Mn2FeAl3 [P4/mmm] | DFT (r2SCAN) | bulk modulus: 120 GPa
CuMgVO$_4$ [Cmcm] | DFT (r2SCAN) | bulk modulus: 130 GPa
LaPd3Pt2 [Cmmm] | DFT (r2SCAN) | bulk modulus: 162 GPa
D024 ZrPd$_3$ [P6$_3$/mmc] | DFT (r2SCAN) | bulk modulus: 187 GPa
Zr4Al3C6 [P63/mmc] | DFT (r2SCAN) | bulk modulus: 209 GPa
PdCd8In15Ge8As32 [I-4] | r2SCAN+rVV10 | bulk modulus: 62 GPa
PbFe2(AsO4)2(OH)2 [C2/m] | r2SCAN+U | bulk modulus: 95 GPa
Sc5Pd2Ga5 [Immm] | DFT (PBEsol) | bulk modulus: 100 GPa
ScGaO$_3$ [Pnma] | DFT (r2SCAN) | bulk modulus: 209 GPa
HgCr2Se4 [Fd-3m] | DFT (r2SCAN) | bulk modulus: 72 GPa; vs measured: bulk modulus 77.7 GPa (powder, high-pressure equation of state)
InGa$_2$AlO$_6$ [Pna2$_1$] | DFT (r2SCAN) | bulk modulus: 119 GPa
ZnInGeSb$_3$ [Cm] | r2SCAN+rVV10 | bulk modulus: 51 GPa